DFT results

bcc elemental tantalum (110) surface, slab thickness = 21.1 Å by DFT-PBE -> surface energy per unit area 2.30 J/m2; vs observed: Ta (Im-3m): mean surface energy 2.5 J/m² (solid-vapor, at the melting point)
tetragonal strontium titanium trioxide (100) surface, slab thickness = 11.1 Å by hybrid DFT (HSE06) -> calculated energy gap 4.01 eV; vs observed: bulk SrTiO3 (perovskite, I4/mcm): band gap 3.26 eV (single crystal, 3 K, optical absorption)
LiMg2Ga [Fm-3m] by r²SCAN+rVV10 -> electronic DOS in a window of about ±0.4 eV centered on the Fermi energy 0.173 states/eV per atom
MnP-type nickel monogermanide (010) surface, slab thickness = 3.5 Å by DFT-PBE -> electronic DOS in a window of about ±0.4 eV centered on the Fermi energy 0.682 states/eV per atom
ScTlS$_2$ (11$\bar{2}$0) surface [P6$_3$/mmc, hexagonal], slab thickness = 5.6 Å by DFT (r2SCAN) -> ionization potential 4.66 eV
TaWN2 [Cm] by PET-OMat-S (machine-learned potential) -> ΔE$_f$ -0.45 eV per atom
indium(II) telluride [R3m, rhombohedral], 2D slab, thickness 1 layer by revPBE+D3(BJ) -> ionization potential 5.37 eV
In3PAsSb [Imm2], (100) surface, 8.7 Å film by hybrid DFT (HSE06) -> electron affinity (EA) 3.80 eV
AlCu (11$\bar{2}$0) surface [P$\bar{6}$m2, hexagonal], slab thickness = 9.7 Å by vdW-DF-cx (remark: doubtful: it includes the strain energy of another functional's geometry) -> surface energy per unit area 1.60 J/m2
metallic silver (0001) surface [R$\bar{3}$m, rhombohedral], slab thickness = 21.3 Å by DFT (r2SCAN) -> electronic DOS in a window of about ±0.2 eV centered on the Fermi energy 0.281 states/eV per atom
ordered Sn$_{0.2}$Si$_{0.8}$C [Cm, monoclinic], neutral point defect C$_{\mathrm{Si}}$ (site 1 of 4), 30-site supercell, all Δμ = 0 relative to the elemental phases by DFT (LDA) -> formation energy 3.86 eV
θ-aluminum(III) oxide (110) surface [C2/m, monoclinic], slab thickness = 5.7 Å by DFT (r2SCAN) -> electron affinity (EA) 2.87 eV; vs observed: Al2O3 (phase not stated): electron affinity 1.92 eV
BiSbSe3, neutral Bi vacancy in a sheet, 35-atom cell, from the pure elements by PET-MAD-S 1.6 (machine-learned potential) -> formation energy 2.25 eV
Lu4S5O [C2], (100) surface, 19.6 Å film by HSE06+D3(BJ) -> calculated energy gap 3.55 eV
Ge$_5$Si (010) surface [Imm2, orthorhombic], slab thickness 6.1 Å, H-passivated by PET-MAD-S 1.6 (machine-learned potential) -> surface formation energy with respect to the bulk and H$_2$ molecules 0.436 J/m2
MgZn3O4 [Pm] by PBE0@PBE -> calculated largest energy gap near the Fermi level 3.863 eV, calculated energy gap between occupied and unoccupied states 3.863 eV; vs observed: Mg0.25Zn0.75O (alloy, wurtzite, P63mc): band gap 3.8 eV (film, 300 K, optical absorption)
Co$_5$PdNi$_4$ [P3m1, trigonal], point defect Fe$_{\mathrm{Ni}}$ (site 2 of 4), 8.33% Fe-doped by DFT-PBEsol -> electronic DOS in a window of about ±0.4 eV centered on the Fermi energy 1.085 states/eV per atom, spin polarization ratio near the Fermi energy -62.44 %, net spin magnetic moment per cell 35.18 μ_B, highest spin magnetic moment among all atomic sites 2.534 μ_B
Cs$_2$PbSnIBr$_5$ [Pmmm, orthorhombic] by revPBE+D3(BJ) (remark: doubtful: the cell and its end members may not have kept one structure) -> E$_{mix}$ (ref. Cs$_2$PbSnBr$_6$ and Cs$_2$PbSnI$_6$, both P4/mmm) 14.11 meV atom⁻¹
alpha-quartz germanium(IV) oxide (0001) surface, slab thickness = 9.6 Å by DFT-PBE -> average nearest-neighbor distance ⟨d$_{NN}$⟩ 1.770 Å, film thickness t from the outermost nuclear positions 7.191 Å, shortest interatomic distance 1.763 Å
ordered In$_{0.8}$Al$_{0.2}$P$_{0.4}$As$_{0.6}$ [C2, monoclinic] by DFT-PBE (remark: doubtful: it includes the strain energy of another functional's geometry) -> ΔE$_f$ -0.29 eV per atom
TiSnS4 [Imma] by DFT-PBE (remark: doubtful: it includes the strain energy of another functional's geometry) -> ΔE$_f$ -0.77 eV per atom
cubic palladium disulfide by DFT-PBE -> calculated density 5.369 g/cm^3, average nearest-neighbor distance ⟨d$_{NN}$⟩ 2.206 Å, lattice constant a 5.953 Å, mean bond length at the S site for 4-fold coordination 2.407 Å; vs observed: PdS2 (Pbca): density 4.91 g/cm³
TaSnSe4 [P-3m1], As substituting for Se (next to 3 Sn), 1 in 16 by PET-OMAD-S (machine-learned potential) (remark: doubtful: it includes the strain energy of another functional's geometry) -> energy of substitution 1.26 eV
TiGeSi$_2$N$_4$O$_2$ [P1, triclinic] by DFT-PBE -> mean high-frequency relative permittivity 4.280, long-wavelength refractive index n$_∞$ averaged over polarisation directions 2.069
Li2PtOsO6 [R-3], Ta substituting for Os, 1 in 4 by DFT-PBE -> electronic DOS in a window of about ±0.4 eV centered on the Fermi energy 0.370 states/eV per atom
ordered BaHf$_{0.5}$Zr$_{0.5}$O$_3$ [Fm$\bar{3}$m, cubic], neutral point defect Zr$_{\mathrm{Hf}}$, 40 atoms per supercell by DFT-PBEsol -> mean radial displacement of the defect's first coordination shell (positive outward) 0.011 Å, maximum host-atom displacement 0.011 Å
MoTaS4 [P-6m2], neutral H interstitial, 24-atom cell, from the pure elements by PBE+rVV10L (remark: doubtful: it includes the strain energy of another functional's geometry) -> formation energy -0.41 eV
InGaS2 [R3m], sheet, 2 layers by r²SCAN+rVV10 (remark: doubtful) -> ionization potential 5.91 eV
Au3CuSn4 [C2/m] by DFT-PBEsol -> shortest interatomic distance 2.604 Å
InGaSe2 [P-3m1], sheet, 4 layers by PBE+D3(BJ) -> energy of cleavage 0.29 J/m2
SnGe$_2$SeTe$_2$ [Cm, monoclinic], point defect P$_{\mathrm{Te}}$ (site 1 of 2), site fraction 1/8 by DFT (r2SCAN) -> lattice constant a 7.765 Å, lattice constant b 4.125 Å, cell length c 10.19 Å, mean dopant-site bond length (CN = 6) 2.861 Å, relative change in mean atomic volume -4.207 %
Hf$_2$ZrS$_4$Se$_2$ [C2/m, monoclinic], 2D slab, 2L by vdW-DF-cx -> hole effective mass (harmonic mean over directions) 0.213 m0